Sn4GeS5 (R-3m); r²SCAN; c$_{44}$: 52.68 GPa; Poisson's ratio (Hill): 0.250; longitudinal sound velocity v$_{l}$ (polycrystalline): 4.648 km/s; speed of sound (shear waves, polycrystal): 2.682 km/s; Debye characteristic temperature from elastic data: 309.5 K
Ni$_{3}$Ba$_{2}$ (P$\bar{3}$m1); r²SCAN; formation energy: 0.0 eV/atom
Ga$_{3}$BNAs$_{3}$ (Amm2); PET-OMAD-S (machine-learned potential); minimum optical phonon frequency ω$_{min}$ at the Γ point (imaginary modes negative): 78.63 1/cm
AlTi$_{4}$C$_{2}$As (P$\bar{6}$m2); rVV10 (remark: doubtful: it includes the strain energy of another functional's geometry); formation energy: -0.8 eV/atom
In3Te4 (R-3m), +1% biaxial strain in the (0001) plane; r²SCAN+D3(BJ); minimum optical phonon frequency ω$_{min}$ at the Γ point (imaginary modes negative): 16.06 1/cm
InMoTaC (P$\bar{6}$m2); r²SCAN; D$_{calc}$: 11.06 g/cm3; mean nearest-neighbour distance: 2.352 Å; lattice parameter a: 3.154 Å; lattice parameter c: 14.07 Å; mean distance between the molybdenum site and the 3 closest atoms: 2.118 Å
VKCl$_{6}$ (R$\bar{3}$); LDA; calculated bandgap energy: 0.7 eV
GaIrHf (F$\bar{4}$3m); HSE06 (remark: doubtful: it includes the strain energy of another functional's geometry); formation energy: -0.7 eV/atom
SnZn$_{2}$Cs$_{2}$Te$_{4}$ (C2/m); r²SCAN; formation energy: -0.8 eV/atom
ZnAuTi$_{4}$ (P4/mmm); GGA-PBEsol (remark: without LO-TO splitting); top zone-centre optical mode: 297 1/cm
SnGa$_{2}$Rh$_{2}$ (P$\bar{3}$m1); vdW-DF; density of states within about 0.2 eV of the Fermi energy: 0.589 states/eV per atom; G$_{H}$: 26.58 GPa; VRH Young's modulus: 73.06 GPa; c$_{11}$: 137.1 GPa; c$_{12}$: 67.58 GPa; c$_{13}$: 69.21 GPa
K2S (P42/mnm); DD-r²SCANH; calculated bandgap energy: 3.7 eV
SnTiO$_{4}$ (I4$_{1}$/amd); HSE06; atomic volume: 12 Å3/atom
SnCd$_{4}$S$_{5}$ (I4/mmm), at 2 GPa; GGA-PBEsol; calculated bandgap energy: 0.0 eV
NbAgCo2Ni2 (Imm2); LDA; net magnetization: 0.1 μB/atom
GdGaO3 (C2/m); SevenNet-0 (machine-learned potential); formation energy: -2.6 eV/atom
CuLuGe (P6$_{3}$/mmc), on the lattice of LuCuSi; HSE12s+SOC; density of states within about 0.2 eV of the Fermi energy: 0.195 states/eV per atom
Mn$_{2}$HgCdTe$_{4}$ (P3m1); PET-OMat-S (machine-learned potential) (remark: not the ground state; without LO-TO splitting); top zone-centre optical mode: 177 1/cm
BaZnBiH (P3m1); r²SCAN; formation energy: -0.7 eV/atom
Hf$_{3}$ZrCN$_{3}$ (Amm2); r²SCAN; atomic volume: 12 Å3/atom
Cd$_{3}$MgSeTe$_{3}$ (P3m1), -0.75% uniaxial strain along [11-20]; PET-MAD-S 1.6 (machine-learned potential) (remark: without LO-TO splitting); top zone-centre optical mode: 269 1/cm
PtLa$_{2}$Ge$_{3}$ (Pmm2); MGGAC; density of states within about 0.4 eV of the Fermi energy: 0.412 states/eV per atom
Cd$_{3}$Zn$_{2}$Te$_{5}$ (I$\bar{4}$m2); PET-OMat-S (machine-learned potential); formation energy: -0.5 eV/atom
Sc$_{2}$Sr$_{3}$O$_{6}$ (I4/mmm), +2.4% biaxial strain in the (001) plane, other dimensions held; GGA-PBEsol (remark: without LO-TO splitting); top zone-centre optical mode: 672 1/cm
rutile-type tantalum(IV) oxide; SCAN+rVV10; atomic volume: 12 Å3/atom; vs measured: TaO2 (I41/a): volume = 11.31 Å³/atom (diffraction)
BaCaLa2Ir (P4/mmm); GGA-PBEsol; density of states within about 0.2 eV of the Fermi energy: 0.883 states/eV per atom; G$_{H}$: 18.60 GPa; VRH Young's modulus: 48.19 GPa; c$_{11}$: 88.57 GPa; c$_{12}$: 28.83 GPa; c$_{13}$: 17.26 GPa
TaW3CN3 (Pmm2), on the lattice of VW3CN3; r²SCAN; electron-phonon resistivity at 300 K: 21 uOhm cm
tetragonal silicon(IV) sulfide (I$\bar{4}$2d), -1.6% biaxial strain in the (110) plane; GGA-PBEsol; calculated bandgap energy: 2.9 eV
SrCaGe (F$\bar{4}$3m); BLYP+D3; atomic volume: 33 Å3/atom; vs measured: SrCaGe (Pnma): volume = 30.77 Å³/atom (diffraction)
SrCdIn2Sn (I4mm); HSE06; density of states within about 0.2 eV of the Fermi energy: 0.243 states/eV per atom
W$_{6}$MoTa (Cmmm); r²SCAN; electron-phonon coupling parameter: 0.214; conduction-electron mean free path at 300 K: 22.09 nm
SnHg$_{2}$GeAs$_{4}$ (I$\bar{4}$2m); LAK; density of states within about 0.4 eV of the Fermi energy: 0.118 states/eV per atom